DFT results

RbK2IrH6 (Fm-3m), neutral Rb-on-K antisite, 30-atom cell, from the pure elements / rev-vdW-DF2 (remark: doubtful: it includes the strain energy of another functional's geometry) / defect formation enthalpy ΔHf: 0.01 eV
wolframite-type MgWO4 (P2/c), Ge substituting for W, 1 in 8 / HISS / calculated largest Eg near the Fermi energy: 3.895 eV / calculated ε(lowest unoccupied) − ε(highest occupied): 3.895 eV / net magnetic moment of the simulation cell (spin only): 2 μB / largest local magnetic moment (spin contribution): 0.840 μB [measured: undoped MgWO4 (wolframite, monoclinic, P2/c): band gap = 4.06 eV]
Pd₆Al₅ intermetallic (No. 71), (001) face, 12.9 Å thick film / r²SCAN+rVV10+SOC / near-Fermi-level density of states (DOS, window half-width ≈ 0.2 eV): 0.370 states/eV per atom
yttrium nickel phosphide (Y₂Ni₁₂P₇) (No. 174), S substitutional on P (3-fold site), 1/14 substitution / PET-OMat-S (machine-learned potential) / substitution energy E_sub: 0.63 eV
Ti3In (Fm-3m), neutral In-on-Ti antisite (next to 4 In and 4 Ti), 32-atom cell / GGA-PBEsol / near-Fermi-level density of states (DOS, window half-width ≈ 0.4 eV): 1.344 states/eV per atom / spin polarization near EF: -9.31 % / largest local magnetic moment (spin contribution): 1.001 μB
cesium lanthanum cadmium telluride (CsLaCdTe₃) (No. 63), neutral La vacancy, 36 atoms per supercell / N12 (remark: doubtful: the moment doesn't fit the electron count, so bands are partly filled on this k-mesh) / net magnetic moment of the simulation cell (spin only): 0.503 μB / largest local magnetic moment (spin contribution): 0.052 μB
Rb3FeO3 (C2/m), N substituting for O (5-fold site), 1 in 12 / AM05 / net magnetic moment of the simulation cell (spin only): 1 μB / largest local magnetic moment (spin contribution): 3.608 μB
CaO₄Se (No. 64), S substitutional on O (site 1 of 3), 1/16 substitution / r²SCAN+rVV10 / substitution energy E_sub: 2.80 eV
In8Al (I4/mmm), (100) surface, 5.1 Å film / r2SCAN meta-GGA / average distance from each atom to its closest neighbor: 3.191 angstrom / distance between the top and bottom atomic planes of the slab: 3.465 angstrom / shortest interatomic distance d_min: 3.093 angstrom
Mo4N3 (Imm2), O substituting for N (site 2 of 2), 6.67% O / MS-B86bl / near-Fermi-level density of states (DOS, window half-width ≈ 0.4 eV): 0.435 states/eV per atom
strontium indium arsenide (Sr₂InAs₂) (No. 9), neutral In vacancy, 30 atoms per supercell / r2SCAN meta-GGA / average outward breathing displacement of the defect's nearest neighbours: 0.058 angstrom / maximum atomic displacement in the host lattice: 0.552 angstrom
rock-salt NZr (No. 225), Sb substitutional on Zr, 1/16 substitution / GGA-PBEsol / near-Fermi-level density of states (DOS, window half-width ≈ 0.4 eV): 0.307 states/eV per atom
Br₂Cl₄Rb₂Ti (No. 139), (100) face, 10.7 Å thick film / HSE06 hybrid DFT / surface energy: 0.08 J/m^2
Y8FeGa2 (C2/m), (110) surface, 9.5 Å film / WC (remark: doubtful: it includes the strain energy of another functional's geometry) / surface energy: 1.17 J/m^2
Nb₅Au intermetallic (No. 65), (100) face, 9.2 Å thick film / vdW-DF3-opt1 (remark: doubtful: it includes the strain energy of another functional's geometry) / surface energy: 2.35 J/m^2
CHfSiZr (No. 123), (110) face, 5.0 Å thick film / r2SCAN meta-GGA / surface energy: 1.05 J/m^2
SrZn2In (R3m), (11-20) surface, 6.6 Å film / r2SCAN meta-GGA / surface energy: 0.73 J/m^2
FeRh₄ intermetallic (No. 139), (101) face, 7.9 Å thick film / PBEsol+DMFT (remark: not the ground state) / largest paramagnetic-state d-shell local moment at long times: 2.769 μB / maximum short-time (τ = 0) d-shell moment: 2.964 μB
Mo₃S₄Te₄V (No. 44), neutral Mo vacancy (4-fold site), 24 atoms per supercell / r²SCAN+rVV10 / average outward breathing displacement of the defect's nearest neighbours: -0.064 angstrom / maximum atomic displacement in the host lattice: 0.713 angstrom
La₂Ni₂Zn intermetallic (No. 71), (100) face, 4.3 Å thick film / GGA-PBEsol / E_vac − EF: 2.93 eV
zirconium titanium niobium nitride (ZrTi₄NbN₆) (No. 156), neutral Ti vacancy (site 3 of 4), relative to the pure elements, supercell of 48 atoms / r2SCAN meta-GGA (remark: doubtful: the cells may differ in a second way, such as a distortion that only some of them made, so their differences needn't come from the stated change) / defect formation enthalpy ΔHf: 3.30 eV
Cs2CdTe2 (Ibam) / r2SCAN meta-GGA / ΔHf: -1.10 eV atom⁻¹
Co3CuAl4 (P4/mmm), (110) surface, 10.0 Å film / HSE06 hybrid DFT (remark: doubtful: it includes the strain energy of another functional's geometry) / surface energy: 2.13 J/m^2
Cu2CdGeSe3Te (Cm), Bi substituting for Te, 1 in 4 / r²SCAN+D3(BJ)-ATM (remark: doubtful: it includes the strain energy of another functional's geometry) / substitution energy E_sub: 1.36 eV